First-principles data

Ti3CN2 in #71 by WC (remark: doubtful: it includes the strain energy of another functional's geometry) → formation energy per atom -1.80 eV/atom
MgCdZn2O4 in Cm by MACE-MPA-0 (machine-learned potential) → formation energy per atom -1.74 eV/atom
Ba2SnTiO6 in #123 by GGA-PBEsol → formation energy per atom -2.76 eV/atom
InCuTa2O6 in #155 by GGA-PBE (remark: doubtful: it includes the strain energy of another functional's geometry) → formation energy per atom -1.94 eV/atom
Co5NiGe3Si3 in #44 by r²SCAN (remark: doubtful: it includes the strain energy of another functional's geometry) → formation energy per atom -0.07 eV/atom
MoFeSn in #194 by PET-OMat-S (machine-learned potential) → formation energy per atom 0.25 eV/atom
Zn6Se3TeS2 in #3 by PET-OMat-S (machine-learned potential) → formation energy per atom -0.52 eV/atom
Mg3B2S6 in #58 by PBE+D3 (remark: doubtful: it includes the strain energy of another functional's geometry) → formation energy per atom -1.15 eV/atom
NiAl5 in #12 by GGA-PBEsol → formation energy per atom -0.15 eV/atom
CaTiS3 in #99 by SevenNet-0 (machine-learned potential) → formation energy per atom -1.47 eV/atom
NbN in Fm-3m by rSCAN (remark: doubtful: it includes the strain energy of another functional's geometry) → formation energy per atom -1.17 eV/atom; vs measured: NbN (hexagonal): formation enthalpy = -55.9 kcal/mol (298 K)
SiC in #187 by r²SCAN (remark: doubtful: it includes the strain energy of another functional's geometry) → formation energy per atom 1.12 eV/atom; vs measured: SiC (F-43m): formation enthalpy = -73.1 kJ/mol (give or take 0.033, at 298 K)
SnGeTe2 in C2/m, C2/m order by GGA-PBEsol → formation energy per atom -0.17 eV/atom
MgGeO2 in #129 by rVV10 → formation energy per atom -1.85 eV/atom
CaSrTi2O6 in #123 by SevenNet-0+D3(BJ) (machine-learned potential) → formation energy per atom -3.24 eV/atom
Ru5Pt3Ag2 in #65 by GGA-PBE → formation energy per atom 0.36 eV/atom
Hf3Ta3Al6C10 in P-3m1 by PET-OMat-S (machine-learned potential) → formation energy per atom -0.48 eV/atom
Al6N5P in #156 by DFT-LDA (remark: doubtful: it includes the strain energy of another functional's geometry) → formation energy per atom -1.41 eV/atom
HfTiZr2S8 in #21 by AM05 → formation energy per atom -1.45 eV/atom
Ag3Cu9Sn4 in #6 by r2SCAN+D3(BJ) (remark: doubtful: it includes the strain energy of another functional's geometry) → formation energy per atom 0.07 eV/atom
Ru2Ni6GeSi3 in Pm by vdW-DF-C09 (remark: doubtful: it includes the strain energy of another functional's geometry) → formation energy per atom -0.45 eV/atom
NiFe in #187 by GGA-PBE (remark: doubtful: it includes the strain energy of another functional's geometry) → formation energy per atom 0.03 eV/atom
CsInI2 in #164 by r²SCAN → formation energy per atom -1.24 eV/atom
Ti2NbN3 in #164 by rSCAN (remark: doubtful: it includes the strain energy of another functional's geometry) → formation energy per atom -1.67 eV/atom
Li3Pd in I4/mmm by GGA-PBEsol → formation energy per atom -0.25 eV/atom
Hf3ZrTi4Si8 in #6 by r2SCAN+SOC (remark: doubtful: it includes the strain energy of another functional's geometry) → formation energy per atom -0.83 eV/atom
Hf2Se3Te in P3m1 by r2SCAN+rVV10 (remark: doubtful: it includes the strain energy of another functional's geometry) → formation energy per atom -1.39 eV/atom
WTa3N4 in #10 by PET-OMat-S (machine-learned potential) → formation energy per atom -0.81 eV/atom
Zn4GeSiO8 in I-4 by GGA-PBEsol → formation energy per atom -1.80 eV/atom
CuFePt2F12 in P-1 by GGA-PBEsol → formation energy per atom -1.61 eV/atom
15R-ZnS in #160 by GGA-PBEsol → formation energy per atom -0.82 eV/atom; vs measured: ZnS (phase not stated): formation enthalpy = -206 kJ/mol (298 K)
Zr2Fe4SnC in P4/mmm by GGA-PBEsol (remark: doubtful) → formation energy per atom 0.39 eV/atom